DFT results

Experimentally, ZnS (P63mc) has a volume of 19.71 Å³/atom (8-layer polytype, diffraction). Within PBE+D3, 8H-zinc sulphide is found to have a volume of 19.5 Å³ per atom. Within TPSS, brownmillerite Sr$_2$In$_2$O$_5$ [Ima2, #46] (uniaxial [100] strain of +0.8%) (remark: doubtful) is found to have a hole mass (harmonic mean over directions) of 0.738 m_e. Within PBEsol, trigonal InGa$_2$Al$_3$N$_6$ [P3m1, #156] (uniaxial [0001] strain of -2%) is found to have a lattice constant a of 3.214 Å, a lattice constant c of 15.33 Å, a density of 5.076 g/cm³, a mean distance to the nearest neighbour of 1.913 Å, a shortest distance from Al to its first shell of neighbours of 1.876 Å and a longest distance from Al to its first shell of neighbours of 1.932 Å. Experiment gives PbZrO3 (Pbam) a volume of 14.25 Å³/atom (300 K, diffraction). PbZrO3 [P4mm] was studied in PBE, where its volume equals 15.0 Å³ per atom. As measured, unstrained KNbO3 (P4mm) has a volume of 12.98 Å³/atom (diffraction). KNbO3 [P4mm] (+2% uniaxial strain along [100]) was studied in PET-OMat-S (machine-learned potential), where its volume equals 13.8 Å³ per atom. ZnInGaTe4 [C2] (-1.5% biaxial strain in the (001) plane) was studied in HSE06@PBE, where its computed smallest direct gap equals 1.591 eV. Within PET-OMat-S+D3(BJ) (machine-learned potential), rhombohedral K₄PbCS [#160] is found to have a lowest optical phonon at the zone centre (negative if imaginary) of 25.20 cm⁻¹. Ag2TaNbO6 [R3] (+2.4% biaxial strain in the (11-20) plane) was studied in r2SCAN, where its lattice constant c equals 14.14 Å, its density equals 7.784 g/cm³, its mean distance to the nearest neighbour equals 2.006 Å, its shortest distance from Ta to its first shell of neighbours equals 1.880 Å, its longest distance from Ta to its first shell of neighbours equals 2.204 Å and its strain normal to the (11-20) plane equals -2.225 %.